Computed values

Compound	Symmetry	Functional	Remark	Calculated band gap [eV]	lab value
Zn6Fe10S21	P1	r²SCAN	-	0.77	-
KTcAs	P4/nmm	r²SCAN+rVV10	-	0.00	-
Ca2InSn2	P4/mnc	r²SCAN	-	0.00	-
Li3Ag2Al5S10	Pc	r²SCANh	-	4.23	-
LaRuF7	P21/c	r²SCAN+rVV10	-	0.84	-
Ca2CuTaO6	P21/c	HSE	-	2.46	-
TbTiVN4	Pna21	r²SCAN+rVV10	4f levels left out	1.59	-
Mn2Al5	P4/mbm	r²SCAN	-	0.00	-
ScCrTaO7	C2/m	r²SCAN+rVV10	-	2.24	-
AgNbO3	I41	G0W0 with spin-orbit coupling	-	3.42	AgNbO3 (Pbcm): optical gap = 2.8 eV (roughly, at an unstated temperature, by optical absorption, on a polycrystal)
RhSbS3	Pnma	HSE	-	1.15	-
InRuO4	I41md	HSE	-	1.83	-
NaV(SO4)F2	Pccn	r²SCAN+U	-	1.80	-
Na2BeO2 (sodium beryllate)	Ibam	HSE	-	5.49	-
KTlBr4	I41/a	DD-r²SCANH with spin-orbit coupling	-	3.76	-
CuC5	Cmmm	r²SCAN+rVV10	-	0.00	-